Simulation summary

| formula | symmetry | case | theory | calculated band-gap energy [eV] | lab value |
|---|---|---|---|---|---|
| Pd₂Ru₂GeSi | P6̄m2 | - | GGA-PBE | 0.00 | - |
| Y₂HfNbO₇ | Cm | - | HSEsol | 0.00 | - |
| SnPbSeTe | - | nanosheet | HSE06@PBE | 0.74 | - |
| WSnS₂Se₂ | P3m1 | - | PW91 | 0.00 | - |
| SrC2N2S2 | C2/c | -2.4% uniaxial strain along [010] | HSEsol | 4.78 | - |
| CaCu2GeSe4 | I-4 | - | PBE+D3 | 0.19 | - |
| InGa3Se3S | P3m1 | - | PBE0@PBE | 2.06 | - |
| BaCaF2Cl2 | P4mm | - | GW (G0W0@LDA) | 7.88 | - |
| VHf₂NbO₈ | I4̄ | in the AlHf₂NbO₈ lattice | AM05 | 0.00 | - |
| CaHgGeSe₃ | P6̄ | - | HSEsol | 1.14 | - |
| AuBSe₂ | P3m1 | ε_biax = -3% in the (0001) plane | WC | 0.00 | - |
| HfZr₂MoC₂N₂ | Cm | ε_biax = +2.25% in the (001) plane | revTPSS | 0.00 | - |
| ordered AlP₀.₅Sb₀.₅ | R3m | ε_biax = -0.8% in the (0001) plane | revPBE | 0.50 | - |
| TiSO₅ | Pnma | under an applied pressure of 6 GPa | PBEsol0 | 4.50 | - |
| SrRuO3 | I4/mcm | +2.4% biaxial strain in the (001) plane, other dimensions held | vdW-DF-cx | 0.00 | unstrained SrRuO3 (Pnma): band gap 0 eV (a metal, no gap) |
| GaAl₂N₃ | P3m1 | ε_biax = +1% in the (0001) plane | PBE0@PBE | 4.70 | GaAl2N3 (alloy, P63mc): band gap 4.87 eV (film, optical transmittance and reflectance) |